Q: What does OFR2 give for BaCaO4 in Cmmm (1/1 superlattice)?
A: The calculated band gap is 2.69 eV.

Q: What does HLE17 give for MgNiPdSi2Sr in P2/m (1/1 superlattice)?
A: The calculated band gap is 0.00 eV.

Q: What does HISS give for CoGeSiV in Pmm2 (1/1 superlattice)?
A: The calculated band gap is 0.00 eV.

Task: estimate the BLYP result for 1T-LiTiS2 in P-3m1.
Answer: calculated band gap 0.00 eV

Q: What does r2SCAN give for AlInPd6 in Fm-3m (1/1 superlattice)?
A: The calculated band gap is 0.00 eV.

Task: estimate the HSE06 result for CCoIrMgRu in Pmmm (3/3 superlattice).
Answer: calculated band gap 0.00 eV

Q: What does evGW0@r2SCAN give for CdPbRb4SnZn in Cm?
A: The calculated band gap is 0.85 eV.

Q: What does rSCAN give for O2Sr in C2/c?
A: The calculated band gap is 3.58 eV.

Task: estimate the MS2 result for PbPdS in Pca21.
Answer: calculated band gap 0.00 eV

Task: estimate the r2SCAN result for Al2As2GaInSb2 in P222 (2/2 superlattice).
Answer: calculated band gap 0.00 eV

Task: estimate the WC result for Bi2GeS2Te2 in Imm2.
Answer: calculated band gap 0.00 eV

Task: estimate the HSE06 result for Co3RuSi4Y2 in P-4m2.
Answer: calculated band gap 0.00 eV

Task: estimate the PBEsol result for Hf2InSc4Tl in P4/mmm (3/3 superlattice).
Answer: calculated band gap 0.00 eV

Q: What does r2SCAN+SOC give for CaGa4La in F-43m?
A: The calculated band gap is 0.00 eV.

Task: estimate the HSE06 result for Ga2Nb2TaW in P4mm (1/1 superlattice).
Answer: calculated band gap 0.00 eV

Task: estimate the OFR2 result for Fe3MnNiPd in Pm.
Answer: calculated band gap 0.00 eV

Q: What does mBEEF give for Sr4BiSbBr2 in P21/m (2 + 2 superlattice)?
A: The calculated band gap is 1.41 eV.

Q: What does optB86b-vdW give for a sheet of CoSe (two layers, parallel, Se over a hollow)?
A: The calculated band gap is 0.00 eV.

Task: estimate the HSEsol result for CaGaPd2Sr in C2 (1/1 superlattice).
Answer: calculated band gap 0.00 eV

Q: What does evGW0@r2SCAN give for CaCdO2 in P4/mmm (1/1 superlattice)?
A: The calculated band gap is 1.58 eV.
Experimentally, Cd0.5Ca0.5O (alloy, Fm-3m) has an optical gap of 2.83 eV.

Task: estimate the LDA result for Mo3Se4Te4W in Pm.
Answer: calculated band gap 0.80 eV

Q: What does HSE06 give for AsPPdY in P4/nmm?
A: The calculated band gap is 0.00 eV.

Q: What does HSE12 give for a 2D sheet of AsGaSiTe?
A: The calculated band gap is 2.20 eV.

Task: estimate the HSE06 result for rock-salt YN in Fm-3m.
Answer: calculated band gap 1.09 eV
As measured, YN (Fm-3m) has a band gap of 1.5 eV.